Computed values

## PbLa2S4 [I-42d]
r2SCAN+rVV10, without spin-orbit coupling, averaged at 300 K results
mean hole mass: 1.44 mₑ

## Fe2CoGa [F-43m]
r2SCAN results
volume: 11.7 Å³/atom
experiment: Fe2CoGa (Fm-3m): volume = 11.99 Å³/atom (diffraction)

## Al2GeSe4 [C2]
r2SCAN+rVV10 results
bulk modulus: 35 GPa

## BN [F-43m]
r2SCAN results
volume: 5.9 Å³/atom
experiment: volume = 5.91 Å³/atom (diffraction)

## SrCaB12O8N8 [Pc]
HSE06 results
calculated least direct gap: 5.92 eV
density: 2.64 g/cm³
energy above competing phases: 20 meV/atom

## W5B2C4 [P63/mmc]
r2SCAN results
energy of formation: -0.23 eV/atom

## WSeS [P-3m1]
HSE06 results
calculated least direct gap: 2.10 eV
experiment: WSeS (alloy, P63/mmc): optical gap = 1.77 eV (1 layer, micro-photoluminescence peak)

## TiPd5Hg2 [Immm]
r2SCAN results
remark: the magnetic order is undecided
largest atomic moment: 0.41 μB
magnetisation: 0.03 T
size of the spin polarisation at Fermi level: 51 %
lead of parallel spins over the best other order: 3 meV per magnetic atom

## Ti3Si [P63/mmc]
r2SCAN results
density: 4.61 g/cm³
energy above competing phases: 59 meV/atom
cohesive energy: 5.14 eV/atom
states at Fermi level: 0.82 per eV per atom

## Sr3Ca2YAlSn5O18 [P21/m]
MPB, on r2SCAN with the gap of HSE06 results
shortest wavelength at which a waveguide's dispersion is anomalous: 586 nm

## Sc6O5 [C2/m], spin-orbit: if heavy
linear response in r2SCAN results
electron-phonon coupling λ in r2SCAN, with any correction for spin-orbit coupling: 0.75

## orthorhombic ZnGeN2, temperature: 300
HSE06 results
lattice thermal conductivity in its best direction at 300 K by the Boltzmann equation in HSE06: 68.18 W/(m K)
mean lattice thermal conductivity with one isotope of each element at 300 K by the Boltzmann equation in HSE06: 69.74 W/(m K)
share of the heat-carrying phonons' scattering that is by four-phonon collisions at 300 K by the Boltzmann equation in HSE06: 3.5 %
free path beyond which half of the heat is carried at 300 K by the Boltzmann equation in HSE06: 465.7 nm
lattice thermal conductivity along a at 300 K by the Boltzmann equation in HSE06: 62.75 W/(m K)
lattice thermal conductivity along b at 300 K by the Boltzmann equation in HSE06: 63.32 W/(m K)

## CaYOs4 [P63mc]
PBEsol results
energy of formation: -0.08 eV/atom

## Na3VMn6Ga2As8 [P-3m1], double counting: fixed, bands: r2scan, kelvin: 600
r2SCAN+DMFT at 600 K with a fixed double counting, paramagnetic, with an assumed rate for phonons results
resistivity at 600 K by DMFT: 795 μΩ cm
paramagnet's Seebeck coefficient at 600 K by DMFT: 18 μV/K

## YScO2Se [P3m1], temperature: 300
HSE06 results
lattice thermal conductivity along c at 300 K by the Boltzmann equation in HSE06: 6.66 W/(m K)

## TiNbS4 [P63/mmc]
r2SCAN+rVV10 results
plasma frequency along b: 0.87 eV
plasma frequency along c: 0.07 eV
highest plasma frequency of any direction: 0.87 eV

## Zn3Ta2N3 [R-3m]
r2SCAN results
width of the hyperbolic range of photon energy: 0.00 eV
chroma C*: 8
lightness L*: 70
redness a*: -7
yellowness b*: 3
least plasma energy over polarisations: 2.72 eV

## NaMo2O4 [P-1]
HSE06 results
net moment: 0.00 μB/atom

## KInTe [Pnma]
r2SCAN results
shear modulus: 7 GPa
Young's modulus: 18 GPa

## Na5Ca2N [P-3m1]
r2SCAN results
phonon-limited resistivity at 300 K along the best direction in r2SCAN: 3.54 μΩ cm

## Ba6Hf5TiO18 [Cmmm]
r2SCAN results
electronic permittivity: 4.56
lowest optical vibration: -18 cm⁻¹
highest vibration at Γ, with the longitudinal shift: 817 cm⁻¹

## SrCdSi(1 1 1) surface [F-43m]
r2SCAN+rVV10 results
surface energy: 0.66 J/m2

## SrB2O4 [Pbcn]
r2SCAN results
remark: without LO-TO splitting
top optical phonon: 1594 cm-1

## AgNiCoO4 [P2/c]
r2SCAN results
density: 5.82 g/cm³
energy above competing phases: -13 meV/atom
cohesive energy: 4.34 eV/atom